Computed values

CdCu2GeSe2S2 (space group C2), Ag replacing Cd
functional: the study of a defect (r²SCAN, against HSE06's band edges)
defect formation energy at mid-gap under the most favorable growth conditions: 0.19 eV

BiCuS (space group P1)
functional: r²SCAN
mass density: 7.06 g/cm3
signed distance to the hull of all other phases (positive above): 75 meV/atom
E_coh: 3.21 eV atom⁻¹
DOS(EF): 0.09 per eV per atom

Ba2In2O5 (space group Ima2)
functional: evGW0
calculated Eg: 2.7 eV
observed: optical gap 2.94 eV (at an unstated temperature, by diffuse reflectance spectroscopy, on a polycrystal)

MgZr2N3 (space group Pnma), interstitial B
functional: r²SCAN
binding energy (BE) of one additional B atom: -4.01 eV
ΔV_rel(B_i): 8.9 Å^3
change in total magnetic moment of the cell on adding one B atom: 0.00 μB

Mn2SrF6 (space group Pnma)
functional: r²SCAN+U+rVV10
largest local moment: 4.20 μB
magnetization: 0.00 T
lowest energy among non-FM spin configurations, referenced to FM: -14 meV per magnetic atom

La2NiRh (space group Amm2), (001) surface
functional: r²SCAN
DFT-r2SCAN adsorption energy of atomic hydrogen: -0.80 eV
CO adsorption energy (r2SCAN): -2.245 eV
r2SCAN adsorption energy of H relative to that of CO: 1.44 eV

AlTa3C2 (space group P6_3/mmc), S interstitial
functional: r²SCAN
binding energy (BE) of one additional S atom: -1.42 eV
ΔV_rel(S_i): 15.0 Å^3
change in total magnetic moment of the cell on adding one S atom: 0.00 μB

BeP2 (space group C2/c)
functional: HSE06
valence-band Nv*K* at the HSE06 level: 2.0
smallest principal hole effective mass (HSE06): 0.40 mₑ
HSE06-calculated hole mass mh along the highest-mass direction: 0.45 mₑ
min[E_VB1(k) − E_VB2(k)] for the top two valence bands near the VBM (HSE06): 0.03 eV
assured HSE06 complexity factor for holes: 2.0
assured hole DOS mass mdh calculated with the HSE06 hybrid functional: 0.66 mₑ

VZrP (space group Pnma)
functional: r²SCAN+rVV10
mass density: 6.31 g/cm3
signed distance to the hull of all other phases (positive above): -126 meV/atom
E_coh: 6.06 eV atom⁻¹
DOS(EF): 0.44 per eV per atom

Pd21Sc2P6 (space group Fm-3m)
functional: r²SCAN
mass density: 9.60 g/cm3
signed distance to the hull of all other phases (positive above): 17 meV/atom
E_coh: 4.59 eV atom⁻¹
DOS(EF): 0.29 per eV per atom

Ru2BiO6 (space group P-31m)
functional: HSE06
E_f: -1.0 eV atom⁻¹

Mn7Si3O14 (space group P21)
functional: r²SCAN+U
magnetic moment per atom: 0.0 μB per atom

WSrBa2O6 (space group C2/m)
functional: r²SCAN
E_f: -3.0 eV atom⁻¹

Pr2Zr2O7 (space group Fd-3m)
functional: r²SCAN (on a learned potential's structures, which DFT didn't relax again where its forces were small, with any size correction from that potential's own relaxations)
interstitial Cu migration barrier along the lowest-energy path: 1.07 eV

Rh14Ca5B10(115) surface (space group Fmmm)
functional: r²SCAN
specific surface energy: 1.9 J/m²

Mo2Mg3O9 (space group P2_1/m)
functional: HSE06
calculated Eg: 5.4 eV